- monoclinic C₁₄H₁₂Br₂O₂ (C2/c): r2SCAN+rVV10 dNN(C–H) 1.08 angstrom, dNN(C–O) 1.36 angstrom, shortest C–C distance 1.38 angstrom, dNN(C–Br) 1.90 angstrom
- Ni9Ge2S2 (I-4m2): r2SCAN meta-GGA average Ni Bader charge 0.10 e, average Ge Bader charge 0.21 e, average S Bader charge -0.67 e
- trigonal SrRhTeO₆ (P312): r2SCAN meta-GGA incompressibility 104 GPa
- monoclinic C₆H₁₆I₂N₂Pt (C2/c): r2SCAN+rVV10 hole mass 3° off [101] 4.0 mₑ, effective hole mass parallel to b 9.4 mₑ, hole mass 13° off [10−1] 11 mₑ
- orthorhombic Sc₆CoCu₅ (Immm): r2SCAN meta-GGA volume 16.8 A^3/atom
- monoclinic Cs₃Cu₈Se₆ (C2/m): r2SCAN meta-GGA R(450 nm) 24 %, R(550 nm) 26 %, R(633 nm) 24 %, R(650 nm) 24 %
- ScZrPd (Cmcm): r2SCAN meta-GGA real part of the dielectric function at 633 nm -5.8, imaginary relative permittivity (2nk) at 633 nm 22
- Ge3Te2Se (Pmmn): r2SCAN meta-GGA Eg (r2SCAN, no SOC) 0.30 eV
- tetragonal FePd₂ (I4/mmm): r2SCAN meta-GGA magnetic polarization J 1.09 T, spin polarisation P(EF) -53 %
- monoclinic PtSbAs (P2₁/c): r2SCAN meta-GGA Pt-5d N(EF) per eV per Pt atom 0.077, Sb-5s N(EF) per eV per Sb atom 0.028, Sb-5p N(EF) per eV per Sb atom 0.13, As-4s N(EF) per eV per As atom 0.021, As-4p N(EF) per eV per As atom 0.13
- trigonal AgCrPuO₆ (P-31c): r2SCAN meta-GGA dNN(Cr–O) 1.92 angstrom, dNN(Pu–O) 2.02 angstrom, dNN(Ag–O) 2.33 angstrom
- cubic Cs₄CaU₃O₁₂ (Im-3m): r2SCAN meta-GGA electron effective mass m* 46.00 mₑ
- hexagonal Y₂OSeF₂ (P6₃/m): r2SCAN shifted to the HSE06 gap zero-frequency electronic refractive index 2.11, optical dielectric constant 4.46, 589 nm refractive index 2.18, static electronic birefringence 0.102, birefringence (λ = 589 nm) 0.124, Abbe number 22
- orthorhombic Cu₃SeS₂ (Cmcm): r2SCAN meta-GGA Se-site Vzz -0.79 ×10²¹ V/m², ηQ(Se) 0.13, S-site Vzz 20.0 ×10²¹ V/m², ηQ(S) 0.04, modulus of the sulfur nuclear quadrupole coupling e²Qq/h 33.5 MHz, highest-frequency S NQR line 16.8 MHz
- monoclinic Sr₅W₃O₁₄ (Cc): r2SCAN meta-GGA electron density-of-states effective mass 2.4 mₑ, NC (300 K) 9.5e+19 cm⁻³, energy separation between the two lowest conduction bands 0.00 eV, effective hole mass 4.0 mₑ, m*_DOS,h 4.6 mₑ, 300 K effective density of valence-band states NV 2.5e+20 cm⁻³
- tetragonal Sr₂Cu₄BiAs₃ (P-4m2): r2SCAN meta-GGA perceptual lightness L* 66, colour parameter a* -4, b* coordinate in CIELAB colour space -7, CIELAB chroma C* 9
- rhombohedral Na₂AmAtO₆ (R-3): r2SCAN meta-GGA ΔEf -1.64 eV atom⁻¹
- C2H3AgN4 (C2/c): r2SCAN+rVV10 electron m* at 15° relative to the c axis 1.3 mₑ, electron mass parallel to the b-axis 2.2 mₑ, electron mass in a direction 15° away from the perpendicular to the b–c plane 2.4 mₑ
- tetragonal La₂H₅ (I4₁/amd): r2SCAN meta-GGA average La Bader charge 1.72 e, average H Bader charge -0.69 e
- TmNi2Ge2 (I4/mmm): r2SCAN meta-GGA incompressibility 135 GPa
- Rb3CuHg2F9 (C2/m): r2SCAN+U average Rb Bader charge 0.91 e, average Cu Bader charge 1.44 e, average Hg Bader charge 1.31 e, average F Bader charge -0.76 e
- ammineite (Cu(NH₃)₂Cl₂): r2SCAN+rVV10 shifted to the HSE06 gap index of refraction for a-polarized light (589 nm) 1.74, nb(589 nm) 1.90, index of refraction for c-polarized light (589 nm) 1.74
- tetragonal Y₂Zr₂GaSb (I4mm): r2SCAN meta-GGA magnetic polarization J 0.21 T, spin polarisation P(EF) -1 %
- farringtonite-type cobalt phosphate: r2SCAN+U rate of change of the band gap with pressure -9.4 meV/GPa, calculated band gap volume deformation potential 0.76 eV, calculated dE_g^dir/d ln V 0.76 eV, d ln μ/d ln V of the magnetic moment μ 0.02, B 80.8 GPa; vs experimental value: bulk modulus 75 GPa (farringtonite-type monoclinic, 300 K, high-pressure powder XRD)